Calculated properties

According to HSE06+BSE, NaLiSe [P4/nmm] has a BSE refractive index at 589 nm of 2.460.

According to hybrid DFT (HSE06), ordered CsK0.5Rb0.5AuP [Pm] (at p = 8 GPa) has a V/N of 26.2 Å³/atom.

At the DFT (r2SCAN) level, Sr2HfO4 [Pbam] (under biaxial strain of +3% in the (001) plane) shows a V/N of 15.5 Å³/atom.

According to HSEsol, NbSi5C4Ge2 [P3m1] has a V/N of 13.3 Å³/atom.

At the r2SCAN+rVV10 level, ordered Sn0.5Si0.125Ge0.375 [R3m] shows a calculated band gap of 0.00 eV.

At the DFT (PBEsol) level, In [R-3m] (remark: doubtful) shows an electrical resistivity at 300 K of 12.0 μΩ cm. In experiments on In (A6, I4/mmm), the resistivity is 8.37 μΩ cm.

At the r2SCAN+D3(BJ) level, BBr3 [P63/m] shows a V/N of 30.6 Å³/atom. As measured, it has a volume of 30.65 Å³/atom (diffraction).

At the DFT (r2SCAN) level, GaAl2N3 [P-3m1] (remark: doubtful: two programs disagree under PBEsol) shows a phonon thermal conductivity perpendicular to the c-axis at room temperature of 23.28 W m⁻¹ K⁻¹.

According to DFT (PBEsol), ordered Rb2S0.5Se0.5 [R-3m] has an incompressibility of 17 GPa.

According to rMS-RPBEl, ordered Sn0.25Si0.75 [Pmma] (-3% [001] uniaxial strain, lateral dimensions fixed) has a calculated band gap of 0.00 eV.

At the DFT (r2SCAN) level, Ag2TlBiCl6 [R3] shows an incompressibility of 27 GPa.

According to SG4, IrAl3 [P-3m1] (remark: doubtful) has a mean Fermi speed of 5.541 10⁵ m/s.

At the DFT (PBEsol) level, Cu3Ir [I4/mmm] (remark: without LO-TO splitting) shows a maximum zone-center phonon frequency (no LO-TO splitting) of 246 cm-1.

According to DFT (r2SCAN), Au2In2BiSb [P-4m2] (under biaxial strain of +1% in the (001) plane) has a minimum optical phonon frequency ω_min at the Γ point (imaginary modes negative) of 37.66 cm-1.

According to DD-RSH-CAM, SrTiO3 (strontium titanate) [R-3c] has a calculated Eg (direct) of 4.257 eV. When SrTiO3 (cubic perovskite) is measured, the smallest direct gap is 3.75 eV (298 K, Gamma-Gamma).

According to DD-RSH-CAM, InPSSe3 [P1] has a calculated band gap of 3.07 eV.

At the OFR2 level, LuAuTe2 [R-3m] shows a formation energy from the elements of -0.78 eV per atom.

At the hybrid DFT (HSE06) level, KGaS2 (potassium thiogallate) [I4/mcm] shows a calculated band gap of 4.03 eV.

At the DFT (PBEsol) level, Na2TiCrSe4 [P2/m] shows a calculated band gap of 0.00 eV.

At the DFT (r2SCAN) level, Co4CuAgAl2 [Cmmm] (under biaxial strain of +3% in the (001) plane) (remark: without LO-TO splitting) shows a maximum zone-center phonon frequency (no LO-TO splitting) of 324 cm-1.

According to DFT-LDA, Ni2AgSb [Fm-3m] has a calculated band gap of 0.00 eV.

According to PET-OMAD-S (machine-learned potential), Ga2AlBP4 [I-42m] has an isotropic average of the lattice thermal conductivity tensor at room temperature of 43.02 W m⁻¹ K⁻¹, a phonon thermal conductivity perpendicular to the c-axis at room temperature of 46.36 W m⁻¹ K⁻¹, a lattice contribution to the c-axis thermal conductivity at room temperature of 36.33 W m⁻¹ K⁻¹ and an average κL at room temperature (isotopically pure) of 44.87 W m⁻¹ K⁻¹.

According to DFT-LDA, Pd4Ni [I4/mmm] (uniaxial strain ε = -1% along [110]) has a magnetic moment of 0.37 μB per atom.

At the DD-r2SCANH level, ordered Cs0.25Rb0.5K0.25H [P4/mmm] shows a calculated band gap of 4.77 eV.